Simulation summary

The 193Ir Mössbauer spectrum of HfZr2IrAu2In3 (space group Amm2) was studied in r²SCAN, where its quadrupole splitting (Ir) equals -0.33 mm/s, its field gradient Vzz (Ir) equals -2.05 ×10²¹ V/m² and its field gradient's asymmetry (Ir) equals 0.51. Ba3IrO6 (space group C2/m, No. 12) was studied in r2SCAN with spin–orbit coupling, where its magnetic anisotropy constant equals 1.17 MJ/m³ and its magnetic anisotropy energy equals 1.2 meV per magnetic atom. Within r²SCAN, Li2Sc2PdPtAl2 (space group P-4m2) is found to have a field gradient Vzz (Sc) of -0.80 ×10²¹ V/m². Ba8PdAu2 (space group C2/m, No. 12) was studied in r²SCAN, where its quadrupole coupling size (Au) equals 89.8 MHz and its highest NQR line (Au) equals 45.2 MHz. Within r²SCAN, the 193Ir Mössbauer spectrum of Hf2IrSi2 (space group Immm, No. 71) is found to have a quadrupole splitting (Ir) of 1.70 mm/s, a field gradient Vzz (Ir) of 11.0 ×10²¹ V/m² and a field gradient's asymmetry (Ir) of 0.11. Within r²SCAN, Ba8PtAu2Zn (space group P2/m, No. 10) is found to have a field gradient Vzz (Pt) of -7.40 ×10²¹ V/m², a field gradient's asymmetry (Pt) of 0.40, a field gradient Vzz (Au) of 2.28 ×10²¹ V/m², a field gradient's asymmetry (Au) of 0.57, a quadrupole coupling size (Au) of 30.1 MHz and a highest NQR line (Au) of 15.9 MHz. Sr5Sn2As (space group I4/mcm) was studied in r²SCAN, where its field gradient Vzz (Sn) equals 20.4 ×10²¹ V/m², its field gradient's asymmetry (Sn) equals 0.39, its field gradient Vzz (As) equals 1.14 ×10²¹ V/m², its field gradient's asymmetry (As) equals 0.00, its quadrupole coupling size (As) equals 8.57 MHz and its highest NQR line (As) equals 4.28 MHz. Within HSE, the As_C-P_C associate in C (space group Fd-3m, No. 227) (remark: As_C–P_C(0) is lower with its parts further apart) is found to have a binding energy (positive if they attract) (between neutral defects) of 0.32 eV. Within HSE06 with spin–orbit coupling, holes in PtO (space group P4_2/mmc, No. 131) is found to have a Seebeck coefficient at 900 K (doping 1e+18 per cm³) of 496 μV/K, a Seebeck coefficient at 900 K (doping 1e+19 per cm³) of 439 μV/K, a Seebeck coefficient at 900 K (doping 1e+20 per cm³) of 268 μV/K and a Seebeck coefficient at 900 K (doping 1e+21 per cm³) of 160 μV/K. Within r2SCAN with HSE06 band edges, Ba on Sc's site in Ba2ScO3F (space group I4mm) (in the growth that favours it most) (remark: further charges may be stable) is found to have a formation energy with Fermi level at valence band top (charge 0) of 3.23 eV and a formation energy with Fermi level at valence band top (charge -1) of 4.59 eV. LaMgMnGe2 (space group I-4m2, No. 119) was studied in r2SCAN with spin–orbit coupling, where its orbital moments (spins along c, Mn) equals 0.017 μB, its orbital moments (spins along c, Ge) equals 0.003 μB, its orbital moments (spins along a, La) equals -0.013 μB, its orbital moments (spins along a, Mn) equals 0.014 μB and its orbital moments (spins along a, Ge) equals 0.001 μB. K3Sr2NpSe6 (space group C2/m, No. 12) was studied in r2SCAN+rVV10, where its band centre from the valence band top (filled shells, Se 4p) equals -1.26 eV. Ba3LaIr2O9 (space group P6_3/mmc, No. 194) was studied in HSE, where its sizes of the largest moments within atomic spheres (Ir) equals 0.59 μB. Within r2SCAN+rVV10, BiInS2 (space group R-3m, No. 166) is found to have a field gradient Vzz (S) of 0.16 ×10²¹ V/m², a quadrupole coupling size (S) of 0.266 MHz and a highest NQR line (S) of 0.133 MHz. L12 FePt3 was studied in r2SCAN0, where its formation energy equals -0.53 eV/atom. In experiments on it, the formation enthalpy is -82.78 kJ/mol (high-temperature direct synthesis calorimetry). Within r²SCAN, BaRuIrP2 (space group I-4m2, No. 119) is found to have a field gradient Vzz (Ru) of 2.02 ×10²¹ V/m².